{"formula": "zinc-blende HfC", "case": "+1.5% uniaxial strain parallel to [001]", "xc": "GGA-PBEsol", "computed band gap [eV]": 0.20}
{"formula": "NbLi2SbO6", "sg": "R-3", "case": "with the lattice vectors of Li2NbBiO6", "xc": "HSE06@PBE", "computed band gap [eV]": 3.88}
{"formula": "cubic ZrBaO3", "sg": "Pm-3m", "case": "-0.75% (001) biaxial strain", "xc": "GGA-PBE", "computed band gap [eV]": 3.28, "measured": "unstrained ZrBaO3 (cubic perovskite, Pm-3m): band gap = 5.3 eV"}
{"formula": "InSc5N6", "sg": "C2/m", "case": "biaxially strained by +1% in the (100) plane, cell otherwise fixed", "xc": "GGA-PBEsol", "computed band gap [eV]": 0.45}
{"formula": "V4CN3", "sg": "Pm-3m", "case": "-3.6% uniaxial strain parallel to [001]", "xc": "r²SCAN", "computed band gap [eV]": 0.00}
{"formula": "GaTe", "case": "sheet", "xc": "HSEsol", "computed band gap [eV]": 2.22}
{"formula": "ordered Ge0.5Si0.5O2", "sg": "C2", "case": "external pressure of 12 GPa", "xc": "HSE06@PBE", "computed band gap [eV]": 6.13}
{"formula": "RuSe2", "sg": "Pnnm", "case": "on the lattice of FeSe2", "xc": "HSEsol", "computed band gap [eV]": 1.27, "measured": "unstrained RuSe2 (Pa-3): band gap = 0.9 eV"}
{"formula": "spinel Al2CdSe4", "case": "with the lattice vectors of CdCr2Se4", "xc": "GGA-PBE", "computed band gap [eV]": 1.41, "measured": "unstrained Al2CdSe4 (I-4): band gap = 3.08 eV (13 K, optical energy gap)"}
{"formula": "VMg4N4", "sg": "P-43m", "case": "-2.4% (001) biaxial strain", "xc": "DFT-LDA", "computed band gap [eV]": 0.00}
{"formula": "NiO", "case": "two-dimensional structure, +2.4% in-plane uniaxial strain perpendicular to the shortest lattice vector", "xc": "MS2", "computed band gap [eV]": 0.00}
{"formula": "TiSiC2", "sg": "P6_3mc", "xc": "PW91", "computed band gap [eV]": 1.00}